First-principles data

BLYP predicts that cubic europium(II,III) sulfide (space group I-43d) has a volume of 24.2 Å³/atom. Experiment gives it a volume of 20.52 Å³/atom (diffraction).